Measurements on unstrained SO3 (P21/c) find a volume of 13.78 Å³/atom (diffraction). SO3 (sulphur trioxide) in P21/c, #14 ((010) plane strained biaxially by +1%) was studied in HSE06+D3(BJ), where its volume equals 13.6 Å³ per atom.
PtTeO3 in P21/m, #11 was studied in rVV10, where its shear modulus (Hill average) equals 18.57 GPa, its Young's modulus (Hill average) equals 48.87 GPa, its highest zone-centre vibration of the computed cell equals 651.3 cm⁻¹ and its Poisson's ratio (Hill average) equals 0.316.
Within LDA, GaBiSSe3 in P1, #1 is found to have a calculated band gap of 0.97 eV.
In5NP2As2 in R3m (-2.4% biaxial strain in the (0001) plane) was studied in GFN1-xTB (tight binding), where its energy relative to the unstrained cell equals 9.378 meV/atom and its mean in-plane stress, positive in tension equals -2.523 GPa.
Hf2ZrN2 in R-3m, #166 was studied in r²SCAN, where its resistivity at 300 K equals 32.8 μΩ cm.
MgHf3N4 in Pm-3m, #221 was studied in LDA, where its formation energy equals -2.29 eV per atom.
Experiment gives YTaO4 (C2/c) a band gap of 5.0 eV (transmittance). fergusonite yttrium tantalate in C2/c, #15 was studied in HSE03, where its calculated band gap equals 5.47 eV.
Within PBEsol+U, MgNiO2 in Pmmm, #47 (under uniaxial strain of -4.5% in the [001] direction) is found to have a largest spin moment on one atom of 1.704 μB.
Li6PO5F in F-43m, #216 was studied in r2SCAN+D4, where its volume equals 10.1 Å³ per atom.
chalcopyrite silver aluminium telluride ((110) plane strained biaxially by -0.8%) was studied in r²SCAN, where its strain normal to the (110) plane equals 0.742 %.
Hf2TiCoV4Ge4 in Amm2, #38 was studied in r²SCAN, where its volume equals 15.5 Å³ per atom.
Measurements on unstrained Ni2B (I4/mcm) find a volume of 8.82 Å³/atom (diffraction). Within PBEsol, Ni2B (dinickel boride) in I4/mcm, #140 (under uniaxial strain of -1.2% in the [001] direction) is found to have a volume of 8.4 Å³ per atom.